Simulation summary

- Y5InTe4, (001)-cut slab, ~9 Å thick, indexed on the ordered crystal's axes, outermost In replaced by Tl: HSE06 calculated Eg 0.00 eV
- (11-20) TiIrGe surface (P-6m2), 6.4 Å thick film: HSEsol calculated Eg 0.00 eV; vs experiment: bulk TiIrGe (Pnma): band gap 0 eV (a metal, no gap)
- orthorhombic-I hafnium(IV) oxide (Pbca): GGA-PBEsol calculated Eg 4.23 eV; vs experiment: HfO2 (amorphous): band gap 5.7 eV (electron energy loss spectroscopy)
- Sr4O3F2 (C2/m): HSE12 calculated Eg 5.20 eV
- (100) Zr2Ti2BiSb surface (I4mm), 6.0 Å thick film: LDA calculated Eg 0.00 eV
- (100) AgIn2PSe2 surface (I-4m2), 4.2 Å thick film: HSE06 calculated Eg 1.17 eV
- Al2Te5 (C2/m), sheet, 2 layers: HSE06+D3 calculated Eg 1.71 eV
- (010) SbAlTe3 surface (P2_1/m), 8.1 Å thick film: LDA calculated Eg 1.12 eV
- (11-20) Hg3ZnTe4 surface (R3m), 4.5 Å thick film: HISS calculated Eg 2.42 eV
- (001) Ta2MoGe2Si4 surface (C2), 6.6 Å thick film: HSE06 calculated Eg 0.00 eV
- (11-20) Pt2Zn4AlSi surface (P-6m2), 8.4 Å thick film: HSE06 calculated Eg 0.00 eV
- (010) Y3Sc7 surface (C2/m), 9.4 Å thick film: HISS calculated Eg 0.00 eV
- (001) vanadium(III) oxyfluoride surface (Pnma), 10.3 Å thick film: HISS calculated Eg 2.80 eV
- Pd4AsN7 (R3): PBEsol+DMFT calculated Eg 0.21 eV
- LiAgSc2Se4 (I-4): r2SCANh calculated Eg 2.74 eV
- Cr2AlInSe6 (Cm): vdW-DF-cx calculated Eg 0.41 eV
- Fr2MgSeS (Ima2): SCAN calculated Eg 2.49 eV
- (100) Y2Pd2Al surface (P4/mbm), 11.1 Å thick film: HSE06 calculated Eg 0.00 eV
- Y2ZrIr3 (P63/mmc), (10-10) surface, 4.9 Å film: HSEsol calculated Eg 0.00 eV
- AgAuCuSn (P2_1/m): HSE06 calculated Eg 0.00 eV
- ThCr2Si2-type NdCo2P2: r²SCAN calculated Eg 0.00 eV
- Ga2PAs, (0001) film, about 13 Å thick, with In for the outermost Ga: N12-SX calculated Eg 0.00 eV
- In2TeMoO8 (Cmmm): HSE06 (remark: doubtful) calculated Eg 0.72 eV
- (010) Cs2NaVO4 surface (P2_1/m), 6.1 Å thick film: HSE03+SOC calculated Eg 4.54 eV
- (100) Mg2AgAlS4 surface (I-42m), 11.3 Å thick film: HSE12s calculated Eg 2.55 eV
- TlF3 (Pnma): HSEsol calculated Eg 3.10 eV
- (100) Ag2CuIn4 surface (C2/m), 11.9 Å thick film: HSE03 calculated Eg 0.00 eV
- (100) Ag2TeS surface (Cmc2_1), 6.7 Å thick film: SG4 calculated Eg 0.62 eV
- Ca2VO4, (010)-cut slab, ~14 Å thick, indexed on the ordered crystal's axes, outermost Ca replaced by Mg: HSE12s calculated Eg 4.08 eV
- Sc2Ir3Ga (P-3m1): GGA-PBEsol calculated Eg 0.00 eV
- (11-20) MgSc2N surface (P6_3/mmc), 6.4 Å thick film: HSEsol calculated Eg 0.00 eV
- Zr2Pd2Au (Cmcm), (001) surface, 4.9 Å film: HSE06 calculated Eg 0.00 eV